{"compound": "NiVAsO6", "space_group": "Cc", "method": "GGA-PBEsol", "volume [Å³/atom]": 13}
{"compound": "F8PTa", "space_group": "#65", "system": "at 1.5 GPa", "method": "PBE+D3(BJ)", "volume [Å³/atom]": 14}
{"compound": "Si4TiV", "space_group": "#38", "method": "PET-MAD-S 1.6 (machine-learned potential)", "volume [Å³/atom]": 13}
{"compound": "ordered In0.5Al0.5P", "space_group": "#115", "system": "(001)-plane biaxial strain: -1%", "method": "GGA-PBEsol", "volume [Å³/atom]": 23}
{"compound": "AlBrPRb", "space_group": "#9", "method": "revPBE", "volume [Å³/atom]": 36}
{"compound": "rutile hafnium oxide", "space_group": "#136", "system": "(001)-plane biaxial strain: +3.6%", "method": "DFT-LDA", "volume [Å³/atom]": 13, "measured": "unstrained HfO2 (P21/c): volume = 11.53 Å³/atom (diffraction)"}
{"compound": "NiAs (nickel arsenide)", "space_group": "#216", "method": "PET-OMat-S (machine-learned potential)", "volume [Å³/atom]": 18, "measured": "NiAs (P63/mmc): volume = 14.07 Å³/atom (diffraction)"}
{"compound": "ilmenite-type zinc metastannate", "space_group": "#148", "system": "(0001)-plane biaxial strain: +1%", "method": "GGA-PBE", "volume [Å³/atom]": 12}
{"compound": "Ca3CdO4", "space_group": "Cmmm", "method": "PET-OMAD-S (machine-learned potential)", "volume [Å³/atom]": 13}
{"compound": "HgF2", "space_group": "Fm-3m", "system": "at 5 GPa", "method": "DFT-LDA", "volume [Å³/atom]": 13, "measured": "HgF2 (Fm-3m) at ambient pressure: volume = 14.17 Å³/atom (diffraction)"}
{"compound": "Ag2AuBi2", "space_group": "#64", "system": "at 2 GPa", "method": "r2SCAN meta-GGA", "volume [Å³/atom]": 23}
{"compound": "ordered W0.25Mo0.75S1.5Se0.5", "space_group": "#6", "method": "GFN1-xTB (tight binding)", "remark": "doubtful: it relaxed to a cell whose proportions differ from the given one's by over 8%", "volume [Å³/atom]": 18}
{"compound": "HSi", "space_group": "#164", "system": "(0001)-plane biaxial strain: -1%", "method": "DFT-LDA", "volume [Å³/atom]": 15, "measured": "unstrained HSi (P-3m1): volume = 17.15 Å³/atom (diffraction)"}
{"compound": "ST12 germanium", "system": "under uniaxial strain of +1.2% in the [110] direction", "method": "CHGNet 0.3.0 (machine-learned potential)", "remark": "doubtful: it relaxed to a cell whose proportions differ from the given one's by over 8%", "volume [Å³/atom]": 21, "measured": "unstrained Ge (P43212): volume = 20.45 Å³/atom (diffraction)"}
{"compound": "ordered In0.5Ga0.5S0.5Se0.5", "space_group": "#187", "system": "under uniaxial strain of -2% in the [1-100] direction", "method": "PBE+D3(BJ)", "volume [Å³/atom]": 25}
{"compound": "DyFe4Zn8", "space_group": "#69", "method": "GGA-PBE", "volume [Å³/atom]": 15}